{"formula": "ScGa₂Al₂N₅", "sg": "#160", "case": "5 GPa", "xc": "DFT-LDA", "computed direct gap Eg,dir [eV]": 2.921}
{"formula": "Ge₂As₂STe₄", "sg": "#160", "case": "+2% (0001) biaxial strain", "xc": "rev-vdW-DF2", "strain perpendicular to the (0001) plane [%]": -1.918}
{"formula": "LaFeSi", "sg": "#129", "case": "-4.5% uniaxial deformation along [001]", "xc": "r2SCAN meta-GGA", "density of states N(E) averaged over approximately EF ± 0.2 eV [states/eV per atom]": 0.886, "energy difference ΔE with respect to the unstrained lattice [meV/atom]": 6.074, "σ (uniaxial, tension positive) [GPa]": -2.308}
{"formula": "InGaSe₂", "case": "sheet, +1.6% in-plane uniaxial strain perpendicular to the shortest lattice vector, other dimensions fixed", "xc": "DFT (PBE)", "remark": "doubtful", "valence band maximum below the vacuum level [eV]": 5.81}
{"formula": "AlCl₃", "sg": "#167", "xc": "r2SCANh", "computed direct gap Eg,dir [eV]": 4.591}
{"formula": "MoO₃", "sg": "#40", "xc": "r2SCAN+D3(BJ)", "atomic volume [Å^3/atom]": 15.2, "measured": "MoO3 (Pnma): volume 12.69 Å³/atom (diffraction)"}
{"formula": "Li₄MgPbO₄", "sg": "#12", "xc": "DFT (PBEsol)", "E_form [eV atom⁻¹]": -1.75}
{"formula": "PbGe₂C₃", "sg": "#156", "xc": "WC", "computed direct gap Eg,dir [eV]": 0.692}
{"formula": "Al4SbP3", "sg": "P-43m", "case": "on the lattice of Al4AsP3", "xc": "GW (G0W0@PBE)", "computed direct gap Eg,dir [eV]": 1.041}
{"formula": "Ta₃Nb₅N₈", "sg": "#156", "case": "+0.5% uniaxial deformation along [0001]", "xc": "r2SCAN meta-GGA", "mean transverse strain ε_trans [%]": -0.083}
{"formula": "spinel CdCr₂Se₄", "sg": "#227", "case": "+2% uniaxial deformation along [111]", "xc": "RPBE", "largest on-site spin moment [μ_B]": 2.855}
{"formula": "Cd₂HfTiO₆", "sg": "#146", "case": "+2% (0001) biaxial strain", "xc": "DFT (PBEsol)", "computed direct gap Eg,dir [eV]": 2.223}
{"formula": "BC8 Ge", "case": "4 GPa", "xc": "SevenNet-0 (machine-learned potential)", "atomic volume [Å^3/atom]": 20.4, "measured": "Ge (Fd-3m) at ambient pressure: volume 22.64 Å³/atom (298 K, diffraction)"}
{"formula": "Ca₂BiTaO₆", "sg": "#123", "xc": "DFT (PBE)", "crystal density [g/cm^3]": 6.175, "average distance from each atom to its closest neighbor [Å]": 2.229, "unit-cell parameter a [Å]": 4.241, "c [Å]": 8.465, "avg. NN distance at the Ca site (12 neighbors) [Å]": 3.000}
{"formula": "wurtzite GaN", "xc": "vdW-DF-C09", "lowest ω_opt(Γ) (< 0 if imaginary) [cm⁻¹]": 140.6}
{"formula": "Na₃CuH₄O₄", "sg": "#8", "xc": "DFT (PBEsol)", "crystal density [g/cm^3]": 2.703, "average distance from each atom to its closest neighbor [Å]": 1.411, "unit-cell parameter a [Å]": 11.62, "lattice parameter b [Å]": 6.552, "c [Å]": 3.292, "β (conventional cell) [degrees]": 100.6}
{"formula": "NbMoS₃", "sg": "#11", "xc": "DFT (PBE)", "crystal density [g/cm^3]": 5.463, "average distance from each atom to its closest neighbor [Å]": 2.428, "unit-cell parameter a [Å]": 6.246, "lattice parameter b [Å]": 3.273, "c [Å]": 8.729, "β (conventional cell) [degrees]": 103.8}
{"formula": "CrFeB₈", "sg": "#10", "xc": "MACE-MPA-0 (machine-learned potential)", "atomic volume [Å^3/atom]": 7.3}
{"formula": "rock-salt GaP", "sg": "#225", "xc": "GFN1-xTB (tight binding)", "ΔE relative to the ZB phase [meV/atom]": 350.0}
{"formula": "CdPb2Te3", "sg": "P-3m1", "xc": "DFT (PBE)", "remark": "doubtful: the gap is so narrow that the bands may be inverted", "effective mass of electrons [m_e]": 0.17}
{"formula": "TaReS2Se2", "sg": "R3m", "xc": "revTPSS", "density of states N(E) averaged over approximately EF ± 0.2 eV [states/eV per atom]": 0.656}
{"formula": "AlBN2", "sg": "P-6m2", "xc": "PBE0", "computed direct gap Eg,dir [eV]": 4.268}
{"formula": "LiCH₃S₃", "sg": "#33", "xc": "r2SCAN+D3(BJ)", "remark": "doubtful", "directional harmonic mean hole mass ⟨1/mh*⟩⁻¹ [m_e]": 3.017}
{"formula": "Zn₂SSe", "sg": "#160", "case": "+1.6% strain along [0001], no Poisson relaxation", "xc": "DFT (PBEsol)", "energy difference ΔE with respect to the unstrained lattice [meV/atom]": 1.874, "σ (uniaxial, tension positive) [GPa]": 2.021}